Simulation summary

Within vdW-DF3-opt2, Cd1 Mg2 O4 Zn1 (space group P4̄m2, no. 115) (under 8 GPa) is found to have a calculated energy band gap of 1.42 eV.
Within DFT (r2SCAN), In3 N2 P1 (space group P3m1, no. 156) (uniaxial strain ε = +3% along [112̄0]) is found to have a density of electronic states g(E) within roughly 0.4 eV on either side of the Fermi level of 0.063 states/eV per atom, an E_strained − E_unstrained of 5.575 meV atom⁻¹ and a uniaxial stress (tension positive) of 3.267 GPa.
CaFeF6 (space group R-3) was studied in PBEsol+SOC (remark: doubtful: the average over energy may be far from the value at the Fermi level itself, and can even change the other way), where its density of electronic states g(E) within roughly 0.2 eV on either side of the Fermi level equals 0.914 states/eV per atom.
Within hybrid DFT (HSE06), As1 K1 Zn1 (space group P4/nmm, no. 129) is found to have a calculated minimum direct band gap of 0.841 eV.
ZrTaC (space group P21/m) was studied in optB88-vdW, where its cell volume per atom equals 15.4 Å³/atom.
In2 Mg6 Sr1 (space group P4/mmm, no. 123) was studied in PET-OMat-S (machine-learned potential), where its C44 equals 21.89 GPa, its Γ-point frequency of the computational cell's topmost phonon branch equals 230.8 1/cm, its polycrystalline Poisson's ratio ν (Hill average) equals 0.310, its polycrystalline longitudinal sound velocity equals 4.024 km s⁻¹, its shear sound speed (polycrystalline) equals 2.112 km s⁻¹ and its Debye temperature derived from elastic moduli equals 236.7 K.
As measured, MgSiO3 (enstatite, Pbca) has a band gap of 8.8 eV (300 K, normal-incidence specular reflectance). orthorhombic magnesium metasilicate perovskite was studied in optB88-vdW, where its calculated minimum direct band gap equals 6.060 eV.
Within B1WC, H6 Ir1 K1 Na1 Rb1 (space group F4̄3m, no. 216) is found to have a calculated minimum direct band gap of 4.866 eV.
B1 In1 N1 P1 (space group P3m1, no. 156) was studied in hybrid DFT (HSE06), where its cell volume per atom equals 13.7 Å³/atom.
Cu2 Mo1 Ni1 (space group P4/mmm, no. 123) (cell parameters taken from MoRu₂Ni) was studied in hybrid DFT (HSE06), where its net spin moment equals 0.97 μ_B/atom.
Within DFT (PBEsol), In1 Pd1 (space group R3̄m, no. 166) is found to have a cell volume per atom of 17.7 Å³/atom.
As4 B3 Ga1 (space group P3m1, no. 156) (cell parameters taken from B₃GaP₄) was studied in DFT (PBEsol) (remark: without LO-TO splitting), where its highest phonon wavenumber at q = 0 (without LO–TO splitting) equals 782 1/cm.
Al2 Ga1 In1 Sb4 (space group P4̄m2, no. 115) was studied in DFT (PBEsol), where its lowest ω_opt(Γ) (< 0 if imaginary) equals 39.57 1/cm.
Within HISS, C2 Nb1 Ta1 (space group P6̄m2, no. 187) is found to have a lowest ω_opt(Γ) (< 0 if imaginary) of 220.3 1/cm.
SrVNiAs2 (space group I-4m2) was studied in PBEsol+DMFT, where its largest long-lived d-shell local moment in the paramagnetic state equals 0.957 Bohr magnetons, its maximum instantaneous local moment of a d shell equals 2.106 Bohr magnetons and its quasiparticle mass enhancement 1/Z equals 1.888.
Within BEEF-vdW, Fe3Al2Si (space group P4/mmm) (remark: doubtful: it relaxed to a cell whose proportions differ from the given one's by over 8%) is found to have a formation energy per atom of -0.41 eV atom⁻¹.
Bi1 Br3 Cl3 Li2 Rb1 (space group P1, no. 1) (-0.5% (100) biaxial strain) was studied in DFT (r2SCAN) (remark: without LO-TO splitting), where its highest phonon wavenumber at q = 0 (without LO–TO splitting) equals 280 1/cm.
AlGa3P4 (space group P3m1) (+3.6% shear strain between [0001] and [1-100]) was studied in EV93, where its calculated minimum direct band gap equals 1.859 eV.
Ga2 Hf1 Mg1 (space group P4/mmm, no. 123) was studied in DFT (PBEsol), where its K_0 equals 94 GPa.
Within optB88-vdW, rock salt aluminum phosphide is found to have a cell volume per atom of 16.4 Å³/atom.
Experimentally, unstrained La4 O12 Ti3 (R-3) has a band gap of 3.9 eV (powder, diffuse reflectance). La4 O12 Ti3 (space group R3̄, no. 148) (+0.75% (0001) biaxial strain) was studied in hybrid DFT (HSE06), where its calculated energy band gap equals 4.51 eV.
Within DFT (r2SCAN), Mg5 Se1 Te4 (space group I4̄m2, no. 119) (-3% (001) biaxial strain) is found to have a lattice constant a of 4.375 Å, a unit-cell edge length c of 32.86 Å, a ρ_calc of 3.753 g/cm³, a mean distance to the closest neighbouring atom of 2.721 Å, a shortest Te–neighbor distance in the first coordination shell of 2.767 Å and a longest Te bond length in the first coordination shell of 2.772 Å.
Ca2 Ga1 In3 Te8 (space group Pm, no. 6) (+3.6% (010) biaxial strain) was studied in DFT (r2SCAN), where its lowest ω_opt(Γ) (< 0 if imaginary) equals 21.66 1/cm.
Cr2Ir (space group Cmcm) was studied in DFT (PBEsol), where its density of electronic states g(E) within roughly 0.2 eV on either side of the Fermi level equals 1.188 states/eV per atom.